Computed values

MACE-MPA-0 (machine-learned potential) gives tetragonal HfAu8 (I4/mmm, #139) a formation energy per atom of -0.20 eV per atom. PET-OMat-S (machine-learned potential) predicts that tetragonal Sc2HfZrRh12 (I4/mmm, #139) has a formation energy per atom of -0.66 eV per atom. r2SCAN gives tetragonal La3YAg4O4 (I4mm, #107) a formation energy per atom of -2.18 eV per atom. PBEsol gives RbMnO4 (Pnma) a formation energy per atom of -1.58 eV per atom. PBEsol gives tetragonal Zr2AgIn (P4/mmm, #123) a formation energy per atom of -0.25 eV per atom. HSE06 predicts that monoclinic Zr6MoWN12 (Cm, #8) has a formation energy per atom of -1.30 eV per atom. HSE06 predicts that triclinic RbNbI4Cl2 (P-1, #2) (remark: doubtful: it includes the strain energy of another functional's geometry) has a formation energy per atom of -1.08 eV per atom. HSE06 gives Sc2HfNiCu2Al3 (Amm2) (remark: doubtful: it includes the strain energy of another functional's geometry) a formation energy per atom of -0.55 eV per atom. MACE-MPA-0 (machine-learned potential) gives tetragonal CsTl3Cd2Ti2O8 (P-4, #81) a formation energy per atom of -1.85 eV per atom. LAK gives Ti4Mo2CoNi (I4/mmm) (remark: doubtful: it includes the strain energy of another functional's geometry) a formation energy per atom of -0.13 eV per atom. r²SCAN+SOC gives orthorhombic Zr3SiC (Cmcm, #63) (remark: doubtful: it includes the strain energy of another functional's geometry) a formation energy per atom of -0.92 eV per atom. TM predicts that cubic Ti6In2O (Fm-3m, #225) (remark: doubtful: it includes the strain energy of another functional's geometry) has a formation energy per atom of -0.81 eV per atom. PBEsol gives tetragonal BeZn4S5 (I-4m2, #119) a formation energy per atom of -0.87 eV per atom. WC gives tetragonal KN3 (I4/mcm) a formation energy per atom of -0.18 eV per atom. Measurements on it find a formation enthalpy of 1.381 kJ/mol (thermochemical measurement). rev-vdW-DF2 gives monoclinic In2Al2Se3Te (Pm, #6) a formation energy per atom of -0.54 eV per atom. MACE-MPA-0 (machine-learned potential) predicts that ZrScIr3In2 (Pm) has a formation energy per atom of -0.62 eV per atom. MACE-MPA-0 (machine-learned potential) predicts that monoclinic InGeTe3 (P21/m, #11) (remark: doubtful: it relaxed to a cell whose proportions differ from the given one's by over 8%) has a formation energy per atom of -0.17 eV per atom. HSE06 predicts that monoclinic Sc4GeO8 (C2/m, #12) has a formation energy per atom of -3.18 eV per atom. rev-vdW-DF2 gives monoclinic HfTaV2S8 (P2/m, #10) a formation energy per atom of -1.20 eV per atom. r2SCAN gives Sr2RuCuZn6 (C2/m) a formation energy per atom of -0.18 eV per atom. PBEsol predicts that W4C3Si (P63/mmc) has a formation energy per atom of 0.12 eV per atom. SCAN+rVV10 gives trigonal Sc7Hf2 (P-31m, #162) (remark: doubtful: it includes the strain energy of another functional's geometry) a formation energy per atom of 0.07 eV per atom. rVV10 gives monoclinic HfSbTe4 (C2/m, #12) a formation energy per atom of -0.37 eV per atom. BEEF-vdW gives orthorhombic PbSbO2I (Cmcm, #63) (remark: doubtful: it includes the strain energy of another functional's geometry) a formation energy per atom of -1.24 eV per atom.